crystal	space group	system	functional	result	expt.
purple plague (AuAl2)	Fm-3m	(111) surface	DFT-r2SCAN	work function Φ 4.51 eV	-
monoclinic In2 Mg9 O12	C2/m, #12	-	HSEsol	volume 10.0 Å3/atom	-
Ca2SiO4	Pna21	-	DFT-r2SCAN	volume 12.9 Å3/atom	Ca2SiO4 (P21/c): volume = 12.32 Å³/atom (diffraction)
triclinic Ag2 As1 Cs4 Te8 V1(001) surface	P-1, #2	-	r2SCAN+rVV10	surface energy 0.19 J m-2	-
Ti(PO3NH3)(PO4)	P3	-	DFT-HSE06	theoretical energy gap 4.88 eV	-
cubic Ce1 O16 Th7	Fm-3m, #225	-	DFT-r2SCAN	modulus of rigidity 91 GPa; Young's modulus 237 GPa	-
rhombohedral Hg1 Na2 Po2 Sr2 Te1	R-3m, #166	-	G0W0 with spin-orbit coupling	theoretical energy gap 1.76 eV	-
cubic Cd30 Se32 Si1	P-43m, #215	-	r2SCAN+rVV10	K0 48 GPa	-
hexagonal Zn3 Zr1(0001) surface	P6_3/mmc, #194	-	DFT-r2SCAN	work function Φ 3.82 eV	-
rhombohedral N6 Ti7	R-3, #148	-	DFT-r2SCAN	K0 256 GPa	-
NdGaCl4	I41/amd	(111) surface	r2SCAN+rVV10	surface energy 0.24 J m-2	-
monoclinic Ni3 Pt2 Rh1	P2/m, #10	-	DFT-r2SCAN	K0 225 GPa	-